rhombohedral Pb₃PtS₇Te [R3m]; r2SCAN+rVV10; hole eff. mass (directional harmonic avg.): 1.416 mₑ
rhombohedral Li₂AgBiCl₆ [R3]; GGA-PBEsol (remark: without LO-TO splitting); ω_max(Γ): 265 cm-1
tetragonal Ag₂HgSnS₄ [I4̄2m]; r²SCAN; density ρ: 5.568 g/cm3; avg. NN distance rNN: 2.475 angstrom; a-axis lattice constant: 5.755 angstrom; unit-cell edge length c: 11.94 angstrom; average of the 4 shortest interatomic distances from the Hg site: 2.585 angstrom; vs expt.: Ag2HgSnS4 (orthorhombic): density = 5.774 g/cm³ (calculated from lattice parameters, X-ray)
orthorhombic Mo₂IrNi [Cmmm]; GGA-PBEsol; ΔEf: -0.14 eV per atom
CaZnAsH [R-3m]; GGA-PBEsol; mean atomic volume: 17.3 Å³ per atom
monoclinic Mg₂Cd₄S₃Se₃ [Cm]; GGA-PBEsol; bulk elastic modulus: 72 GPa
tetragonal Mg₄PdTl [I422]; GGA-PBEsol; mean atomic volume: 21.0 Å³ per atom
orthorhombic Sc₃S [Cmcm]; rMS-RPBEl; calculated band gap: 0.00 eV
c-boron monophosphide, -1% uniaxial strain along [110]; HSE; calculated band gap: 1.85 eV; vs expt.: unstrained BP (adamantine, F-43m): band gap = 2.0 eV (300 K)
triclinic PbC₂N₂S₂ [P1̄]; r2SCAN+rVV10; mean atomic volume: 18.6 Å³ per atom; vs expt.: PbC2N2S2 (C2/c): volume = 18.62 Å³/atom (diffraction)
trigonal MgScZr [P3m1]; r²SCAN; (ρλ)_c: 35.13 10⁻¹⁶ Ω m²
tetragonal CuGa₃As₂Se₂ [P4̄m2]; r²SCAN; lowest Γ-point phonon frequency excluding acoustic modes (imaginary reported as negative): 58.23 cm-1
orthorhombic WNi₂ [Immm], +2% biaxial strain in the (001) plane, other dimensions held; r2SCAN+rVV10; N(E) within ~0.2 eV of EF: 0.581 states/eV per atom; average band velocity magnitude at EF: 4.346 10⁵ m/s; strain energy per atom: 18.81 meV per atom; average of the two in-plane principal stresses (tension taken as positive): 11.94 GPa
HfZr3CN3 [Pm-3m]; GGA-PBEsol; mean atomic volume: 11.9 Å³ per atom
tetragonal Nb₂Pt [P4/nmm]; PET-OMAD-S (machine-learned potential); bulk elastic modulus: 185 GPa
tetragonal TiGeO₄ [I4̄m2], -2.4% biaxial strain in the (001) plane; r²SCAN; calculated Eg (direct): 3.190 eV
rhombohedral V₂GaN [R3̄m]; PET-OMat-S (machine-learned potential) (remark: without LO-TO splitting); ω_max(Γ): 616 cm-1
orthorhombic V₄TeSe [Imma]; r2SCAN+D3(BJ); mean separation ⟨d⟩ between tellurium and its 5 closest neighbors: 2.760 angstrom
monoclinic CaGe₄O₉ [C2]; r²SCAN; lowest Γ-point phonon frequency excluding acoustic modes (imaginary reported as negative): 102.1 cm-1; mean clamped-ion dielectric constant: 3.275; long-wavelength index of refraction (isotropic average): 1.810
Rb2KZrOF5 [I4mm]; r2SCAN+D3(BJ)-ATM; ΔEf: -3.38 eV per atom
tetragonal Al₃BN₂P₂ [P4̄m2]; PET-OMAD-S (machine-learned potential); lowest Γ-point phonon frequency excluding acoustic modes (imaginary reported as negative): 156.2 cm-1; average κL at 300 K: 99.56 W/(m·K); phonon thermal conductivity κph in the plane normal to c at 300 K: 112.2 W/(m·K); c-axis κ_lat at 300 K: 74.19 W/(m·K); κl,avg (300 K, no isotope scattering): 100.4 W/(m·K)
tetragonal Hf₄RuAl [I422]; PBEsol+DMFT; calculated band gap: 0.00 eV
orthorhombic Mn₂RhB₂ [Cmmm]; r²SCAN; N(E) within ~0.2 eV of EF: 0.370 states/eV per atom; spin polarization near EF: 23.76 %; max. atomic spin moment ms: 3.098 μB
monoclinic Al₂S₂Te [C2/m]; PET-MAD-S 1.6+D3(BJ) (machine-learned potential); ΔEf: -0.98 eV per atom